{"compound": "Al2B", "space_group": "P-3m1", "method": "PET-OMat-S (machine-learned potential)", "lowest zone-center optical phonon frequency (negative if imaginary) [cm^-1]": 98.98}
{"compound": "hexagonal W₂VN₃", "space_group": "P6̄2c", "method": "r2SCAN", "S-wave velocity of the polycrystalline material [km/s]": 4.240, "elastic Debye temperature θ_D [K]": 657.0}
{"compound": "tetragonal Al₃CuCoIr", "space_group": "P4mm", "method": "PBEsol+SOC", "net spin moment [μ_B/atom]": 0.05}
{"compound": "tetragonal ZrSi₄C₅", "space_group": "I4̄", "system": "in the unit cell of TiSi₄C₅", "method": "HSE06", "remark": "without LO-TO splitting", "highest phonon wavenumber at q = 0 (without LO–TO splitting) [cm^-1]": 871}
{"compound": "trigonal Cu₂MgBaP₂", "space_group": "P3̄m1", "method": "LDA (VWN)", "DOS within ~0.2 eV of E_F [states/eV per atom]": 0.121}
{"compound": "cubic Sr₄LiB₃N₆", "space_group": "Im3̄m", "method": "HSE06", "ρ [g/cm³]": 3.806, "nearest-neighbor distance averaged over all atoms [Å]": 1.798, "unit cell dimension a [Å]": 7.450, "mean distance between the strontium site and the 6 closest atoms [Å]": 2.686, "observed": "density 3.797 g/cm³ (cubic, X-ray density), a = 7.456 Å (diffraction)"}
{"compound": "Hf2TeSe", "space_group": "Imma", "method": "r2SCAN+D3(BJ)", "atomic volume [Å3/atom]": 23.1}
{"compound": "Ag2HgGeSe2Te2", "space_group": "Fmm2", "system": "+3% uniaxial strain along [100], other dimensions held", "method": "sX-LDA", "calculated band gap [eV]": 0.21}
{"compound": "monoclinic ordered MoSSe₀.₅Te₀.₅", "space_group": "Cm", "system": "ε_biax = -2% in the (100) plane", "method": "r2SCAN+D3(BJ)", "maximum distance from S to its first-shell neighbors [Å]": 2.404, "perpendicular strain ε_⊥ along the (100) normal [%]": 1.206}
{"compound": "monoclinic SnZnAg₂Se₃S", "space_group": "Cm", "method": "r2SCAN", "mean distance between the silver site and the 4 closest atoms [Å]": 2.620}
{"compound": "AgRhS2", "space_group": "R3m", "method": "DD-PBE0", "calculated band gap [eV]": 0.90}
{"compound": "tetragonal MgBeGe₂As₄", "space_group": "I4̄2m", "method": "PET-OMat-S (machine-learned potential)", "ΔE_f [eV/atom]": -0.18}
{"compound": "tetragonal GaInZnTe₄", "space_group": "I4̄", "method": "PET-OMAD-S (machine-learned potential)", "elastic Debye temperature θ_D [K]": 192.4}
{"compound": "MnCo4Ga3", "space_group": "R-3m", "method": "r2SCAN", "unit cell dimension a [Å]": 4.034, "length of lattice vector c [Å]": 19.81, "ρ [g/cm³]": 8.919, "nearest-neighbor distance averaged over all atoms [Å]": 2.450}
{"compound": "Mg2SnS3", "space_group": "P-3m1", "method": "LDA", "direction-averaged hole mass m_h (harmonic mean) [m0]": 0.430, "Voigt–Reuss–Hill shear modulus [GPa]": 42.11, "Hill-averaged Young's modulus [GPa]": 106.8, "elastic modulus C11 [GPa]": 123.5, "elastic modulus C12 [GPa]": 45.77}
{"compound": "tetragonal PbCl₂F", "space_group": "I4/mmm", "method": "vdW-DF", "remark": "doubtful: the gap is so narrow that the bands may be inverted", "direction-averaged hole mass m_h (harmonic mean) [m0]": 2.120}